DFT results

formula  space group  theory  result  observed
niobium(V) oxynitride (NbON)  C2/m  r2SCAN shifted to the HSE06 gap  refractive index n for 589 nm light polarised normal to (001) 2.71; refractive index along the b axis at 589 nm 2.88; n (E ∥ a, λ = 589 nm) 3.12  -
Bi3O3(PO4)  C2/m  r2SCAN shifted to the HSE06 gap + SOC  refractive index along the b axis at 589 nm 2.26; index of refraction at 589 nm along a principal axis tilted 5° from a 2.35; n (λ = 589 nm, E nearly ⊥ ab) 2.36  -
RbLi2BiCl6  R-3  r2SCAN+rVV10  ab-plane effective electron mass 0.89 mₑ; me* along c 8.4 mₑ  -
SrAgAlGe2  I-4m2  r2SCAN meta-GGA  imaginary part of the interband dielectric function at 0.5 eV 26; imaginary part of the interband dielectric function at 0.75 eV 22; imaginary part of the interband dielectric function at 1 eV 21; imaginary part of the interband dielectric function at 1.25 eV 16; imaginary part of the interband dielectric function at 1.5 eV 20; imaginary part of the interband dielectric function at 2 eV 17  -
divanadium pentoxide (V2O5)  Pnma  HSE06 hybrid DFT  calculated band gap 4.06 eV  V2O5 (orthorhombic Pmmn): optical gap = 2.11 eV (powder, 300 K, UV-vis diffuse reflectance)
Sc5GaS4  I4/m  r2SCAN meta-GGA  ρ × λ (worst axis) 21.6 ×10⁻¹⁶ Ω m²  -
CaZnSbF  P4/nmm  r2SCAN meta-GGA  stiffness coefficient c11 124 GPa; stiffness coefficient c12 18.9 GPa; stiffness coefficient c13 36.3 GPa; stiffness coefficient c33 78.8 GPa; stiffness coefficient c44 14.9 GPa; stiffness coefficient c66 11.3 GPa  -
AgCuCl4  C2/c  r2SCAN+U+rVV10  per-atom electron population of the occupied Ag(4d) states 9.5; occupied Ag 4d band center relative to the valence band maximum -3.33 eV; per-atom electron population of the occupied Cu(3d) states 9.3; occupied Cu 3d band center relative to the valence band maximum -3.85 eV; per-atom electron population of the occupied Cl(3p) states 5.5; occupied Cl 3p band center relative to the valence band maximum -2.62 eV  -
NbPt8  I4/mmm  r2SCAN meta-GGA  stiffness coefficient c11 388 GPa; stiffness coefficient c12 189 GPa; stiffness coefficient c13 230 GPa; stiffness coefficient c33 358 GPa; stiffness coefficient c44 112 GPa; stiffness coefficient c66 69.3 GPa  -
YS2Br2  P-1  HSE06 hybrid DFT  calculated band gap 2.40 eV  -
Mg2Ir5AlP2  P4/mbm  r2SCAN meta-GGA  average volume per atom 14.5 Å³/atom  -
MgPt2Ge  Cmcm  r2SCAN meta-GGA  ρ × λ (worst axis) 31.6 ×10⁻¹⁶ Ω m²  -